Calculated properties

When trigonal Nb2SSeTe2 [P3m1] is calculated with DFT-PBEsol, the mean density of states in a window of roughly ±0.2 eV centred on E_F is 1.110 states/eV per atom. When cubic Mn3InC [Pm-3m] (↑↓↑↓ spin stacking of (111) planes) is calculated with DFT-PBEsol, the ρ is 8.324 g/cm^3 and the average nearest-neighbor distance is 2.091 Å. When Ti2Mo2SeTe7 [P3m1] is calculated with DFT (LDA) (remark: doubtful: it includes the strain energy of another functional's geometry), the enthalpy of formation is -0.49 eV/atom. When rhombohedral Na2Mn3TaO8 [R-3m] is calculated with RPBE+U (remark: not the ground state), the magnetic moment per atom is 0.86 Bohr magnetons per atom. We ran HSE06@PBE on tetragonal KCaI3 (potassium calcium triiodide) [P4/mbm] and found that its calculated band gap is 4.53 eV. When triclinic SnGeSi2O8 [P1] (uniaxial strain ε = -0.75% along [001]) is calculated with DFT-r2SCAN, the calculated smallest direct gap is 4.148 eV. When cubic Mo6CoAg [Pm-3] (+1.6% equibiaxial strain in (001), other strain components zero) is calculated with DFT-PBEsol, the mean density of states in a window of roughly ±0.2 eV centred on E_F is 1.146 states/eV per atom, the spin polarisation of the electronic states near the Fermi level is -21.99 %, the largest atomic spin magnetic moment is 0.982 μ_B, the strain energy per atom is 13.42 meV atom⁻¹ and the average in-plane stress (tensile positive) is 8.668 GPa. When tetragonal LaCo2As2 [I4/mmm] (+3% (001) biaxial strain) is calculated with DFT-PBEsol (remark: doubtful), the strain energy per atom is 16.79 meV atom⁻¹. We ran DFT-r2SCAN on orthorhombic SnWO5 [Pmn21] and found that its hole effective mass (harmonic mean over directions) is 2.696 mₑ. We ran PW91 on trigonal CsVMo2O8 [P-3m1] and found that its magnetic moment per atom is 0.17 Bohr magnetons per atom. When tetragonal Sr3Hf2NbO9 [P4/mmm] is calculated with SCAN (remark: doubtful: it includes the strain energy of another functional's geometry), the enthalpy of formation is -3.53 eV/atom. We ran DFT-PBE on monoclinic Li2TaNbO6 [C2] (uniaxial strain ε = +0.5% along [001]) and found that its conduction-band effective mass is 1.92 mₑ. We ran DFT (LDA) on rhombohedral Y2Sc2GaN5 [R3m] and found that its calculated band gap is 0.28 eV. When orthorhombic CaHfAsBr [Pmm2] is calculated with DFT-PBE, the mean density of states in a window of roughly ±0.2 eV centred on E_F is 0.635 states/eV per atom and the Fermi-surface average of v_F is 5.544 10⁵ m/s. When rhombohedral ScZnInO4 [R3m] (+1.5% (0001) biaxial strain) is calculated with DFT-PBEsol, the out-of-plane strain normal to (0001) is -1.325 %. When tellurium-I (+1.5% equibiaxial strain in (10-10), other strain components zero) is calculated with SevenNet-0+D3(BJ) (machine-learned potential) (remark: doubtful), the strain energy per atom is 5.004 meV atom⁻¹ and the average in-plane stress (tensile positive) is 1.637 GPa. When monoclinic InGa2P3 [Cm] (uniaxial strain ε = +1.5% along [100]) is calculated with DFT-PBEsol, the calculated smallest direct gap is 1.036 eV. When orthorhombic ThVB4 [Cmmm] is calculated with LAK, the calculated band gap is 0.00 eV. When cubic KLaHf2O6 [Fm-3m] is calculated with DFT-r2SCAN (remark: doubtful: it includes the strain energy of another functional's geometry), the enthalpy of formation is -3.55 eV/atom. We ran Stillinger-Weber (force field) on Cd5ZnS5Se [P3m1] and found that its atomic volume is 24.3 Å^3/atom. We ran DFT-HSE06 on ZnTe [F-43m] and found that its calculated smallest direct gap is 1.837 eV. In experiments on it, the band gap is 2.26 eV. When trigonal PbGeNAs [P3m1] is calculated with DFT (LDA), the enthalpy of formation is 0.04 eV/atom. When rhombohedral MgAg [R-3m] is calculated with LAK (remark: doubtful: it includes the strain energy of another functional's geometry), the enthalpy of formation is 0.01 eV/atom. Experiment gives MgAg (β-brass type) a formation enthalpy of -36.9 kJ/mol (273 K). When orthorhombic HfTa2MoC4 [Pmm2] is calculated with PET-OMAD-S (machine-learned potential), the shear modulus (VRH average) is 148.4 GPa, the Hill-averaged Young's modulus is 379.9 GPa, the ν_VRH is 0.280, the longitudinal sound speed in the polycrystalline material is 6.144 km/s, the transverse sound velocity v_t of the polycrystalline aggregate is 3.396 km/s and the Debye temperature from elastic constants is 505.9 K. When CoPt2PdSi4 [Pm] (-2% biaxial strain in the (100) plane) is calculated with DFT-PBE, the atomic volume is 14.0 Å^3/atom. We ran RPBE+D3 on hexagonal SnO2 (tin(IV) oxide) [P63mc] and found that its calculated band gap is 1.80 eV. In the lab, SnO2 (rutile, P42/mnm) shows a band gap of 3.5 eV. We ran MACE-MPA-0+D3(BJ) (machine-learned potential) on cubic lead(II) titanate (at 7.5 GPa) and found that its atomic volume is 11.9 Å^3/atom. Experiment gives PbTiO3 (P4mm) at ambient pressure a volume of 12.63 Å³/atom (diffraction). When monoclinic PtPdGeSi [P21/m] (+0.5% (100) biaxial strain) is calculated with DFT-PBEsol, the atomic volume is 15.5 Å^3/atom. We ran DFT-PBE on rhombohedral In2Ga3PSb4 [R3m] and found that its atomic volume is 30.7 Å^3/atom. We ran vdW-DF-C09 on HfZrTiN3 [Imm2] and found that its calculated band gap is 0.00 eV. When cubic AlN (aluminium nitride) [Fm-3m] (+3.6% shear, axes [001] and [110]) is calculated with HSE06@PBE, the calculated band gap is 5.53 eV. Experimentally, unstrained AlN (wurtzite, P63mc) has a band gap of 6.2 eV (298 K). When AgCuCl2 [P4/mmm] is calculated with PW91 (remark: doubtful: the gap is so narrow that the bands may be crossed or inverted), the calculated smallest direct gap is 0.953 eV.